r²SCAN+rVV10 predicts that wurtzite AlP has a volume of 20.4 Å^3/atom.
r²SCAN+rVV10 gives triclinic Li7Ga9S16 in P1 a shear modulus μ of 21 GPa and an elastic modulus of 54 GPa.
r²SCAN+U predicts that monoclinic CaBi2O4 in C2/m has a volume of 17.5 Å^3/atom.
r2SCAN meta-GGA predicts that the (001) monoclinic CoAl3 surface in C2/m (NM calculation) has a work function of 4.18 eV.
DD-RSH-CAM with spin-orbit coupling gives tetragonal CaSiAs2 in I-42d a calculated VBM–CBM gap of 1.57 eV.
r2SCAN meta-GGA predicts that Fe14Ni5Ge10 in Amm2 has a ΔH_f of -0.04 eV atom⁻¹.
a hybrid's calculation of manganese's light (HSE06 ΔSCF on r²SCAN+U's structure, scaled to measurement) predicts that orthorhombic Ca2ZnHfO5 in Pnma (ion: Mn2+) has a Mn²⁺ photoluminescence (PL) energy of 2.16 eV.
r2SCAN meta-GGA predicts that monoclinic Ca9Fe2N8 in C2/m has a net spin moment of 0.00 Bohr magnetons per atom.
r2SCAN meta-GGA predicts that the (001) tetragonal Li2CuPSe4 surface in I-4 has a surface energy per unit area of 0.32 J m-2.
r2SCAN meta-GGA gives the (110) surface of Zn27Se26 in F-43m a valence band maximum below the vacuum level of 5.92 eV.
r²SCAN+rVV10 gives the (10-14) surface of Mg3Cd3Zn2S8 in R3m a surface energy per unit area of 0.67 J m-2.
r2SCAN meta-GGA gives tetragonal V5W15Mo2SnBi in I4mm a ΔH_f of -0.01 eV atom⁻¹.
HSE06 hybrid DFT gives tetragonal MgAl2SnN4 in P-421c a calculated direct gap E_g^dir of 3.06 eV.
HSE06+TS (on r²SCAN+rVV10's structures) predicts that monoclinic Bi2Cr5O18 in C2 (scheme: MBD-FI, parts: layers) has an interlayer binding energy at the HSE06+TS level of 19.1 meV/Å².
r2SCAN meta-GGA gives monoclinic NaAgAl2(CO3)2(OH)4 in C2/m an ion-clamped dielectric constant (r²SCAN) of 2.62.
r2SCAN meta-GGA gives the (011) orthorhombic LuScMg4Rh4 surface in Amm2 a surface energy per unit area of 1.23 J m-2.
r2SCAN meta-GGA predicts that trigonal Zn3ScN3 in P-3m1 has a net spin moment of 0.00 Bohr magnetons per atom.
r2SCAN meta-GGA gives CuNbO3 in C2/m a mass per unit volume of 4.86 g/cm^3, an energy above the lowest-energy combination of other phases of 52 meV atom⁻¹ and an atomisation energy per atom of 5.89 eV atom⁻¹.
GGA-PBEsol predicts that Sc2Ni3Ga in P63/mmc has a net spin moment of 0.00 Bohr magnetons per atom.
r2SCAN meta-GGA predicts that CuAlSn2As4 in I-42m has a ΔH_f of -0.23 eV atom⁻¹.
r2SCAN meta-GGA predicts that rhombohedral ZrRu4Ga3 in R-3m has a net spin moment of 0.00 Bohr magnetons per atom.
r²SCAN+rVV10 predicts that CsZr6Nb6Ge12Sb8Te4 in Fmmm has a net spin moment of 0.00 Bohr magnetons per atom.
r2SCAN meta-GGA predicts that Li4Sr2CaGe2N6 in Cm has a shear modulus μ of 62 GPa and an elastic modulus of 146 GPa.
RPBE predicts that the (112) tetragonal CaCoPt4AuSn surface in P4/mmm has a RPBE E_ads(H2O, molecular) of -0.56 eV.
the study of a defect (r²SCAN+rVV10, against HSE06's band edges) predicts that interstitial hydrogen in orthorhombic Sn2TeI2 in Pnma has a defect formation enthalpy at mid-gap E_F under the growth conditions most favourable to the defect of 1.22 eV.
r2SCAN meta-GGA gives orthorhombic CsRbPdTeO5 in Pmmn a volume of 16.9 Å^3/atom.
r2SCAN meta-GGA gives rhombohedral In9Ga4BiP12 in R3 a calculated direct gap E_g^dir of 1.00 eV.
RPBE predicts that the (010) orthorhombic TlTi6O4N4 surface in Pmmn has an energy of adsorption of CO (GGA-RPBE) of -0.02 eV.
r2SCAN meta-GGA gives Al2TiO5 in C2/c a shear modulus μ of 129 GPa and an elastic modulus of 326 GPa. When Al2TiO5 (Cmcm) is measured, the Young's modulus is 18 GPa (300 to 1260 K, mean over range, likely microcracked ceramic).
HSE06 hybrid DFT gives triclinic BiTeOF7 in P-1 a calculated direct gap E_g^dir of 5.29 eV, a calculated fundamental gap including spin–orbit effects of 5.10 eV, a mass per unit volume of 4.06 g/cm^3 and an energy above the lowest-energy combination of other phases of 21 meV atom⁻¹.
r2SCAN meta-GGA gives Sn3Ge(PO4)4 in P21 a self-trapping energy E_ST for electrons of 1.37 eV, a separation between the self-trapped electron level and the bottom of the conduction band of 3.13 eV and a depth of the self-trapped electron level on Sn of 3.13 eV.
r²SCAN+rVV10 predicts that orthorhombic Ga2O3 in Pnma has a volume of 10.4 Å^3/atom. Experiment gives Ga2O3 (C2/m) a volume of 10.44 Å³/atom (273 K, diffraction).